Formula & Symmetry & System & Method & Remark & Result & experimental value \\
\hline
C$_6$H$_8$N$_2$ & P2$_1$/c, no. 14 & at 1.5 GPa & TASK & - & calculated minimum direct band gap 3.166 eV & - \\
W$_3$ZrS$_7$Se & - & 2D form & GFN1-xTB (tight binding) & doubtful: the gap is so narrow that the bands may be crossed or inverted & calculated minimum direct band gap 0.141 eV & - \\
Rb2InBiBr6 & Fm-3m, #225 & in the Rb2InBiI6 lattice & GW (G0W0@r²SCAN) & - & calculated minimum direct band gap 3.308 eV; median optical excitation energy 6.132 eV & - \\
Bi$_7$SbSe$_{12}$ & Pm, no. 6 & - & HSE06+D3(BJ) & - & calculated minimum direct band gap 1.557 eV & - \\
Pb$_2$CdSnS$_4$ & R-3m, no. 166 & - & r²SCAN+SOC & - & calculated minimum direct band gap 0.413 eV & - \\
Ba$_4$SnGe$_3$O$_{12}$ & P1, no. 1 & +2% equibiaxial strain in (001), other strain components zero & r²SCAN0 & - & calculated minimum direct band gap 5.790 eV & - \\
CH$_6$N$_3$O$_4$Re & P-1, no. 2 & at 4 GPa & DD-RSH-CAM+SOC & - & calculated minimum direct band gap 6.197 eV; median optical excitation energy 11.56 eV & - \\
wolframite-type GaTaO$_4$ & - & +2% equibiaxial strain in (010), other strain components zero & LAK & - & calculated minimum direct band gap 4.329 eV & - \\
CO2 & Pbcn & at 1.5 GPa & r²SCAN0 & - & calculated minimum direct band gap 9.550 eV & - \\
Zn$_2$SiTe$_4$ & I-42m, no. 121 & - & DFT-PBEsol & - & calculated minimum direct band gap 1.455 eV & - \\
C$_4$H$_4$N$_8$O$_2$ & P2$_1$/c, no. 14 & uniaxial strain ∥ [001]: +2.4% & HISS & - & calculated minimum direct band gap 4.163 eV; directionally averaged hole effective mass (harmonic mean) 3.940 mₑ & - \\
Bi$_2$Ge$_2$O$_7$ & C2/m, no. 12 & - & DFT-PBEsol & - & calculated minimum direct band gap 1.933 eV & - \\
Ag2HgSiS4 & Pmn21 & - & GW (G0W0@PBEsol) & - & calculated minimum direct band gap 1.349 eV; median optical excitation energy 6.107 eV & - \\
GaIn$_5$As$_3$Sb$_3$ & Pmm2, no. 25 & uniaxial strain ∥ [100]: +3.6% & DFT-PBEsol & doubtful: the gap is so narrow that the bands may be crossed or inverted & calculated minimum direct band gap 0.070 eV & - \\
Bi$_3$SbSe$_2$Te$_4$ & Pm, no. 6 & (010) in-plane biaxial strain of +1% & evGW0@r²SCAN & - & calculated minimum direct band gap 0.635 eV & - \\
CsTlAu$_2$I$_4$ & I222, no. 23 & with the lattice vectors of RbTlAu$_2$I$_4$ & LC-ωPBE & - & calculated minimum direct band gap 8.501 eV & - \\
Si$_3$As$_4$ & P-43m, no. 215 & uniaxial strain ∥ [111]: -1.5% & WC & - & calculated minimum direct band gap 0.446 eV & - \\
LuAgS$_2$ & I4$_1$md, no. 109 & - & hybrid DFT (HSE06) & - & calculated minimum direct band gap 3.147 eV; directionally averaged hole effective mass (harmonic mean) 0.533 mₑ & - \\
MgZrSi$_2$O$_7$ & C2, no. 5 & - & hybrid DFT (HSE06) & - & calculated minimum direct band gap 6.393 eV; directionally averaged hole effective mass (harmonic mean) 2.377 mₑ & - \\
Na2PtC6N6 & P-31m & +1% biaxial strain in the (0001) plane & hybrid DFT (HSE06) & - & calculated minimum direct band gap 7.279 eV; strain energy 0.096 meV/atom; mean biaxial stress (tension positive) 0.212 GPa & - \\
SnGe$_5$SeTe$_5$ & Cm, no. 8 & - & TPSS & - & calculated minimum direct band gap 0.617 eV & - \\
C$_2$H$_6$O$_6$ & P2$_1$/c, no. 14 & at 1.5 GPa & rVV10 & - & calculated minimum direct band gap 3.731 eV & - \\
famatinite-type In$_3$GaAs$_4$ & - & uniaxial strain ∥ [001]: +1.5% & hybrid DFT (HSE06) & - & calculated minimum direct band gap 0.481 eV & unstrained In0.75Ga0.25As (alloy, F-43m): band gap = 0.57 eV (12 K, band-to-band photoluminescence peak) \\
KLaO$_2$ & P6$_3$/mmc, no. 194 & - & hybrid DFT (HSE06) & - & calculated minimum direct band gap 5.309 eV & - \\